Computed values

We ran DFT-PBEsol on rhombohedral GeSb₂Se₂Te₂ (No. 160) and found that its formation enthalpy is -0.04 eV atom⁻¹.
We ran revPBE on orthorhombic platinum palladium silicide (PtPdSi₂) (No. 31) (+1.2% uniaxial strain along [100]) and found that its cell volume per atom is 15.5 Å³ per atom.
We ran DFT-PBE on orthorhombic barium titanium tin oxide (Ba₃Ti₂SnO₉) (No. 65) (+2.25% shear strain between [010] and [100]) and found that its strain-induced change in total energy is 1.855 meV/atom and its σ_shear is 1.973 GPa.
We ran PET-OMAD-S (machine-learned potential) on monoclinic iridium platinum silicide (IrPtSi₂) (No. 11) (+0.75% biaxial strain in the (001) plane) and found that its cell volume per atom is 14.6 Å³ per atom.
When cubic Y₃ScMg₄ intermetallic (No. 229) is calculated with PET-OMat-S (machine-learned potential), the bulk modulus K is 42 GPa.
We ran r²SCAN0 on rhombohedral Mg₂TiSiO₆ (No. 146) (at 6 GPa) and found that its calculated band gap is 6.27 eV.
We ran DFT-PBEsol on a sheet of Sr2FeO2I2 and found that its magnetic moment is 0.51 μ_B/atom.
We ran DFT (LDA) on orthorhombic NaTiSSe (No. 25) (+2% biaxial strain in the (001) plane) and found that its magnetic moment is 0.21 μ_B/atom.
When rhombohedral bismuth aluminum oxide (BiAlO₃) (No. 167) is calculated with DFT-PBE (remark: doubtful: it includes the strain energy of another functional's geometry), the formation enthalpy is -2.00 eV atom⁻¹.
Measurements on AlN (P63mc) find a band gap of 6.02 eV (298 K, direct). We ran B3LYP on aluminum nitride and found that its calculated band gap is 6.01 eV.
We ran DFT-PBEsol on orthorhombic SrTaP₂Cl (No. 46) (+1.2% biaxial strain in the (001) plane) (remark: doubtful) and found that its near-Fermi-level density of states (DOS, window half-width ≈ 0.2 eV) is 0.157 states/eV per atom.
We ran rev-vdW-DF2 on YPt2 (Fd-3m) and found that its near-Fermi-level density of states (DOS, window half-width ≈ 0.2 eV) is 0.572 states/eV per atom.
As measured, unstrained PdSe2 (distorted pyrite-type orthorhombic, Pbca) has a density of 6.77 g/cm³. When cubic palladium diselenide (+3% biaxial strain in the (010) plane) is calculated with r²SCAN+rVV10, the ρ is 7.155 g/cc, the average nearest-neighbour interatomic distance is 2.443 Å, the minimum distance from Se to its nearest neighbors is 2.397 Å, the longest Se bond length in the first coordination shell is 2.682 Å and the out-of-plane strain normal to (010) is -3.495 %.
We ran DFT-PBEsol on orthorhombic palladium gallium antimonide (Pd₂GaSb) (No. 31) (on the lattice of Ni2GaSb) and found that its near-Fermi-level density of states (DOS, window half-width ≈ 0.2 eV) is 0.215 states/eV per atom.
When WC-type niobium nitride (+1% uniaxial strain along [0001], other dimensions held) is calculated with DFT (LDA), the lowest optical phonon frequency at Γ (imaginary shown as negative) is 524.2 1/cm.
We ran PBE+D3(BJ) on an isolated sheet of cadmium tin bromide (Cd₂SnBr₆) (on the lattice of Mg2SnBr6) and found that its ionization potential (IP) is 6.53 eV.
Experiment gives Cs2LiInCl6 (R-3m) a volume of 28.02 Å³/atom (diffraction). We ran PET-OMat-S (machine-learned potential) on tetragonal cesium lithium indium chloride (Cs₂LiInCl₆) (No. 123) and found that its cell volume per atom is 30.6 Å³ per atom.
In the lab, FeTe (tetragonal, P4/nmm) shows a density of 6.8 g/cm³ (298 K). When orthorhombic iron telluride (No. 63) is calculated with DFT-PBEsol (remark: not the ground state), the ρ is 8.744 g/cc, the average nearest-neighbour interatomic distance is 2.609 Å, the unit-cell parameter a is 3.881 Å, the b-axis lattice constant is 6.817 Å, the c-axis lattice parameter is 5.268 Å and the average nearest-neighbor distance at the 8-coordinate Fe site is 2.618 Å.
When monoclinic Ga₅AlP₅As (No. 8) (+1% biaxial strain in the (001) plane, other dimensions held) is calculated with MACE-MPA-0 (machine-learned potential), the strain-induced change in total energy is 2.270 meV/atom and the mean biaxial stress (tension positive) is 1.640 GPa.
When orthorhombic tantalum molybdenum tin sulfide (TaMoSn₂S₈) (No. 25) (+0.5% biaxial strain in the (010) plane) is calculated with r²SCAN+D3(BJ), the cell volume per atom is 21.3 Å³ per atom.
We ran DFT-PBEsol on an isolated sheet of carbon (+1.2% uniaxial strain in its plane, at right angles to a shortest lattice vector) (remark: without LO-TO splitting) and found that its highest optical phonon frequency at Γ is 1567 1/cm.
When Tl2Zn3N2Te (P6/mmm) is calculated with DFT (LDA), the formation enthalpy is 0.09 eV atom⁻¹.
We ran DFT-PBE on orthorhombic PdCo₃ intermetallic (No. 65) and found that its near-Fermi-level density of states (DOS, window half-width ≈ 0.2 eV) is 1.162 states/eV per atom, its mean Fermi velocity ⟨v_F⟩ is 2.867 10⁵ m/s, its spin polarisation of the electronic states near the Fermi level is -75.50 % and its maximum spin magnetic moment on a single atom is 1.792 μB.
We ran DFT-PBEsol on monoclinic Pb₅Sn₅S₆Te₄ (No. 8) (+2.4% biaxial strain in the (100) plane, other dimensions held) (remark: doubtful: the gap is so narrow that the bands may be crossed or inverted) and found that its calculated band gap is 0.11 eV.